Within r2SCAN, Br5 Cs1 K2 Rb2 (space group C2/m) is found to have a volume of 45.6 Å³/atom.
Fe1 Pd3 V2 (space group Cmmm) was studied in r2SCAN, where its volume equals 14.2 Å³/atom.
Within r²SCAN+U, Li1 O5 V2 (space group P21/m) is found to have a volume of 11.1 Å³/atom. Experiment gives Li1 O5 V2 (Cmcm) a volume of 12.53 Å³/atom (diffraction).
Ba1 Co1 Er2 O5 (space group Immm) was studied in PBE, where its volume equals 13.6 Å³/atom. Experimentally, it has a volume of 13.67 Å³/atom (diffraction).
As1 Co1 Li1 (space group P4/nmm) was studied in r2SCAN, where its volume equals 14.3 Å³/atom.
C14 Laves phase TiFe2 was studied in PBE, where its volume equals 12.7 Å³/atom. When it is measured, the volume is 13.00 Å³/atom (diffraction).
Within r2SCAN, H4 K3 Na1 (space group Pm-3m) is found to have a volume of 20.7 Å³/atom.
Within r2SCAN, B1 Co2 Fe4 P2 (space group Amm2) is found to have a volume of 10.3 Å³/atom.
Within r²SCAN+U, Cu1 Mn2 Na1 O6 (space group R3) is found to have a volume of 12.1 Å³/atom.
Cs7Fe4As4Cl5 (space group P4/mmm) was studied in r2SCAN, where its volume equals 29.7 Å³/atom.
Within r2SCAN, Ga1 Re1 Si1 (space group P4/nmm) is found to have a volume of 13.6 Å³/atom.
Y2WO6 (yttrium oxytungstate) (space group I-42m) was studied in PBE, where its volume equals 14.6 Å³/atom. Experiment gives Y2WO6 (P212121) a volume of 13.01 Å³/atom (diffraction).
Within r²SCAN+rVV10, Au3 Bi2 K3 (space group P-3m1) is found to have a volume of 38.2 Å³/atom.
SrF2 (space group P4/nmm) was studied in r2SCAN, where its volume equals 15.0 Å³/atom. As measured, SrF2 (Fm-3m) has a volume of 16.26 Å³/atom (diffraction).
Within PBE, Al1 C3 Ta4 (space group P63/mmc) is found to have a volume of 12.9 Å³/atom. Experimentally, Al1 C3 Ta4 (P63/mmc) has a volume of 12.64 Å³/atom (293 K, diffraction).
B2 S1 Se1 (space group R-3m) was studied in r2SCAN, where its volume equals 15.8 Å³/atom.
Within r²SCAN+U, F5 N1 Na3 V1 (space group P1) is found to have a volume of 13.4 Å³/atom.
Na4GeO4 (sodium orthogermanate) (space group P1) (NM calculation) was studied in r2SCAN, where its volume equals 14.4 Å³/atom.
P2 Ru2 Zr1 (space group I4/mmm) was studied in PBE, where its volume equals 14.8 Å³/atom.
Ac1 Be1 Ga1 (space group P63/mmc) was studied in r2SCAN, where its volume equals 23.9 Å³/atom.
Within r²SCAN+rVV10, Cl4 Rb1 Tl1 (space group I41/a) is found to have a volume of 31.8 Å³/atom.
Cu4 O3 (space group I41/amd) was studied in PBE, where its volume equals 12.4 Å³/atom. Experiment gives it a volume of 12.09 Å³/atom (diffraction).
Within r²SCAN+U, MnCrTeO6 (space group Pc) is found to have a volume of 10.6 Å³/atom.
Within PBE, Cs1 Pr1 S2 (space group P63/mmc) is found to have a volume of 32.2 Å³/atom.
antiperovskite Fe3SnN (space group Pm-3m) was studied in r2SCAN, where its volume equals 12.0 Å³/atom.
Within PBE, GdGa2 (space group P63/mmc) is found to have a volume of 21.7 Å³/atom. Experiment gives GdGa2 (P6/mmm) a volume of 21.30 Å³/atom (diffraction).
Within r²SCAN+U, Cu1 Fe3 Li4 O8 (space group R-3m) is found to have a volume of 9.0 Å³/atom.
Mg1 Mn1 S2 (space group R-3m) was studied in r²SCAN+rVV10, where its volume equals 17.4 Å³/atom.
Within r2SCAN, Lu4Cu3AuO12 (space group Pm) is found to have a volume of 11.9 Å³/atom.
Ba1 Ni3 O6 (space group P-31m) was studied in r2SCAN, where its volume equals 12.8 Å³/atom.
Os3 Ta1 (space group P63/mmc) was studied in PBE, where its volume equals 15.2 Å³/atom.
Ge1 Sc1 Ti1 (space group P4/nmm) was studied in PBE, where its volume equals 18.7 Å³/atom.